cubic MgAuF3 (Pm-3m) (lattice fixed to that of MgHgF3) was studied in LDA (VWN), where its calculated bandgap energy equals 0.00 eV.

GdPtSn2 (P4/mmm) was studied in WC, where its D(E) averaged from about 0.2 eV below to about 0.2 eV above E_F equals 0.611 states/eV per atom, its near-E_F spin polarization equals -17.62 % and its largest local spin magnetic moment μ_spin equals 6.937 μ_B.

LiCrTiO4 (Imma) was studied in PBE+U, where its magnetic moment equals 0.00 μB/atom.

A two-dimensional (2D) nanosheet of platinum diselenide was studied in DFT-LDA, where its electron affinity (EA) equals 4.56 eV.

tetragonal ordered Si0.75Sn0.25 (P-4m2) ((001) in-plane biaxial strain of +0.8%) was studied in DFT-LDA, where its calculated bandgap energy equals 0.18 eV.

HfZrTi2N2 (P21) (-3.6% biaxial strain in the (010) plane) was studied in GGA-PBE, where its atomic volume equals 13.8 Å³ per atom.

orthorhombic ordered Ge0.625Si0.375 (Pmm2) (ε_[100] = -1.5%, uniaxial) was studied in GGA-PBEsol, where its atomic volume equals 21.6 Å³ per atom.

α-quartz silica (P3221) was studied in GGA-PBE, where its structural energy difference relative to the C2221 form equals 7.25 meV/atom.

Within rigid-ion Morse (force field), monoclinic ordered Mg0.5Zn0.5O (Cm) ((010) in-plane biaxial strain of +1%) is found to have a strain energy of 1.044 meV/atom and a half-trace of the in-plane stress tensor (compression negative) of 1.445 GPa.

Within GGA-PBE, Pt2Si (I4/mmm) (+0.8% biaxial strain in the (110) plane) is found to have a lowest zone-center optical phonon frequency (negative if imaginary) of 122.4 cm-1.

rhombohedral CuBiTe2 (R-3m) (P = 1.5 GPa) was studied in GGA-PBEsol, where its atomic volume equals 25.1 Å³ per atom.

Pb2ZrNbO6 (P4mm) (+2.4% biaxial strain in the (001) plane, other dimensions held) was studied in r²SCAN, where its mean nearest-neighbour distance equals 2.105 Å, its min. Pb–1NN distance equals 2.551 Å and its largest Pb–ligand distance in the first coordination shell equals 2.551 Å.

cubic lead hafnate (Pm-3m) (lattice fixed to that of PbTiO3) was studied in GGA-PBE, where its calculated smallest direct gap equals 2.504 eV. Measurements on unstrained PbHfO3 (perovskite, Pbam) find a band gap of 3.4 eV (optical measurement).

monoclinic PbGe3S4 (Pm) was studied in r2SCAN+rVV10, where its heat of formation equals -0.41 eV atom⁻¹.

Within SevenNet-0 (machine-learned potential), B2 TiZn (Pm-3m) is found to have an atomic volume of 15.6 Å³ per atom.

Within r²SCAN, tetragonal PdPb2 (I4/mcm) ((001) in-plane biaxial strain of +1%) is found to have an a of 7.014 Å, a lattice parameter c of 5.842 Å, a ρ_calc of 12.04 g/cm³, a mean nearest-neighbour distance of 2.977 Å, a min. Pd–1NN distance of 2.921 Å and a largest Pd–ligand distance in the first coordination shell of 3.005 Å. In experiments on unstrained PdPb2 (I4/mcm), a = 6.859, c = 5.838 Å.

Within SevenNet-0 (machine-learned potential), Mg2HgSn2S5 (I4/mmm) (remark: without LO-TO splitting) is found to have a maximum zone-center phonon frequency (no LO-TO splitting) of 302 cm-1.

Within GGA-PBEsol, rhombohedral YAlSe3 (R32) is found to have a hole effective mass (harmonic mean over directions) of 0.525 m0.

half-Heusler TiPtGe (F-43m) ((001) in-plane biaxial strain of +0.8%) was studied in GGA-PBE, where its atomic volume equals 18.1 Å³ per atom.

Mn3IrN (P-4m2) was studied in WC, where its D(E) averaged from about 0.4 eV below to about 0.4 eV above E_F equals 0.668 states/eV per atom and its largest local spin magnetic moment μ_spin equals 2.502 μ_B.

Within GGA-PBE, Dy3Co2Si3 (Cmcm) is found to have an a of 4.100 Å, a lattice constant b of 10.40 Å and a lattice parameter c of 13.61 Å.

tetragonal Ti4NbN5 (I4/m) ((001) in-plane biaxial strain of -1.5%) was studied in r²SCAN, where its a equals 6.659 Å, its lattice parameter c equals 4.310 Å, its ρ_calc equals 6.157 g/cm³, its mean nearest-neighbour distance equals 2.084 Å, its min. Ti–1NN distance equals 2.068 Å and its largest Ti–ligand distance in the first coordination shell equals 2.155 Å.

Pt3Ni2Ge2Si3 (Cmmm) (at 4 GPa) was studied in DFT-LDA, where its D(E) averaged from about 0.2 eV below to about 0.2 eV above E_F equals 0.411 states/eV per atom.

orthorhombic PbCdSSe (Amm2) was studied in rev-vdW-DF2, where its ρ_calc equals 7.103 g/cm³, its mean nearest-neighbour distance equals 2.750 Å, its a equals 4.309 Å, its lattice constant b equals 4.014 Å, its lattice parameter c equals 11.64 Å and its ⟨d⟩ from the Cd site to its 5 NNs equals 2.894 Å.

Within GGA-PBEsol, monoclinic PtCuAl2 (P2/m) ((001) in-plane biaxial strain of -3%) is found to have an atomic volume of 13.6 Å³ per atom.

rhombohedral zinc germanium nitride (R-3m) was studied in PET-OMAD-S (machine-learned potential), where its elastic modulus C44 equals 54.24 GPa, its ν_H equals 0.291, its speed of sound (longitudinal, polycrystalline) equals 6.936 km/s, its polycrystalline transverse sound velocity equals 3.768 km/s and its elastic-constant Debye temperature T_D equals 591.7 K.

α-GeSe (Pnma) (-1.5% uniaxial strain along [001]) was studied in rSCAN, where its electron band mass equals 0.25 m0.

tetragonal ZrV2N3 (I4/mmm) was studied in GGA-PBE, where its atomic volume equals 10.1 Å³ per atom.

trigonal GeHf3O8 (P312) was studied in GGA-PBE (remark: doubtful), where its hole effective mass (harmonic mean over directions) equals 2.892 m0.

orthorhombic Ta2S5 (Cmmm) was studied in GGA-PBEsol, where its bulk modulus B equals 81 GPa.

Within rigid-ion Morse (force field), t-zirconia ((001) in-plane biaxial strain of +2.4%) (remark: doubtful) is found to have an atomic volume of 11.5 Å³ per atom. In the lab, unstrained ZrO2 (P42/nmc) shows a volume of 11.16 Å³/atom (diffraction).

Within SCAN, rhombohedral dititanium nitride (R-3m) is found to have a D(E) averaged from about 0.2 eV below to about 0.2 eV above E_F of 0.754 states/eV per atom and an average v_F of 3.244 10⁵ m/s.